DFT results

Task: estimate the r²SCAN+U result for triclinic Na2AgCr2O8 (P-1).
Answer: atomic volume 13.6 Å³ per atom

Q: What does r²SCAN+U give for monoclinic Cu2MnIn2V4O16 (C2/m)?
A: The enthalpy of formation is -1.97 eV per atom.

Task: estimate the r2SCAN result for triclinic K3NaAg4(NO3)4F4 (P1).
Answer: K_0 30 GPa

Q: What does r2SCAN give for hexagonal Fe5N (P-6m2)?
A: The density ρ is 7.32 g cm⁻³, the energy relative to competing phases is 203 meV per atom, the E_coh per atom is 4.56 eV per atom and the Fermi-level density of states is 0.86 per eV per atom.

Task: estimate the r²SCAN+rVV10 result for triclinic Bi2CrS4 (P-1) (remark: the magnetic order is undecided).
Answer: net magnetization 0.00 Bohr magnetons per atom

Q: What does r2SCAN give for orthorhombic SrSn2Se5 (Pna21)?
A: The net magnetization is 0.00 Bohr magnetons per atom.

Q: What does HSE06 give for monoclinic Cs2BiCu3F11 (Cm)?
A: The calculated direct gap E_g^dir is 4.42 eV, the density ρ is 4.77 g cm⁻³ and the energy relative to competing phases is 24 meV per atom.

Task: estimate the r²SCAN+rVV10 result for tetragonal MgAl2Te4 (I-4).
Answer: net magnetization 0.00 Bohr magnetons per atom

Q: What does r2SCAN give for triclinic Ba4Lu2O4(O2)3 (P-1)?
A: The net magnetization is 0.00 Bohr magnetons per atom.

Task: estimate the r2SCAN result for the (210) gamma′-Fe4N surface.
Answer: γ_surf 2.03 J m-2

Task: estimate the HSE06 result for tetragonal LiZnBeAlO4 (I-4).
Answer: calculated band-gap energy 5.71 eV

Task: estimate the r2SCAN result for pyrite-type SiN2.
Answer: fully quasi-harmonic mean linear thermal expansivity at T = 300 K computed with r2SCAN 3.2 ppm/K and r²SCAN fraction of the positive part of CTE(300 K) compensated by modes with γ_i < 0 0.00 %

Q: What does r2SCAN give for tetragonal Sr2Be3Sc2B2O11 (I-4m2)?
A: The enthalpy of formation is -3.06 eV per atom.

Task: estimate the r2SCAN result for hexagonal Pd6Sn2Ge (P-6).
Answer: atomic volume 16.4 Å³ per atom

Q: What does r²SCAN+rVV10 give for Bi2Ge2S5 (P21/m)?
A: The atomic volume is 23.6 Å³ per atom.

Task: estimate the r²SCAN+rVV10 result for trigonal ScNbSe4 (P-3m1).
Answer: atomic volume 24.6 Å³ per atom

Task: estimate the HSE06 result for orthorhombic Fe2W2O9 (Cmc21).
Answer: maximum local moment m_max 3.71 μB, μ_0M_s 0.00 T and energy by which FM order is favored over the best competing order -169 meV per magnetic atom

Task: estimate the r²SCAN+U result for Cs45Ti3O28 (R3).
Answer: atomic volume 33.8 Å³ per atom

Task: estimate the r2SCAN result for rhombohedral Hf2Ta4W6Si (R-3m).
Answer: atomic volume 17.5 Å³ per atom

Q: What does r2SCAN give for orthorhombic SnIrS4 (Pbcm)?
A: The atomic volume is 22.0 Å³ per atom.

Task: estimate the r2SCAN result for the (201) orthorhombic Ti2TcO6 surface (Imm2).
Answer: γ_surf 1.07 J m-2

Task: estimate the PBEsol result for L12 Ni3Pd.
Answer: maximum local moment m_max 0.71 μB, μ_0M_s 0.59 T, absolute spin polarisation at the Fermi level 81 % and energy by which FM order is favored over the best competing order 57 meV per magnetic atom
In experiments on Ni0.75Pd0.25 (alloy, Fm-3m), the saturation moment per atom is 0.59 μB.

Q: What does r2SCAN give for the (210) antiperovskite MgCo3C surface?
A: The γ_surf is 2.33 J m-2.

Q: What does r²SCAN+rVV10 give for triclinic Bi2RuO5 (P1)?
A: The density ρ is 8.93 g cm⁻³, the energy relative to competing phases is 34 meV per atom and the E_coh per atom is 4.52 eV per atom.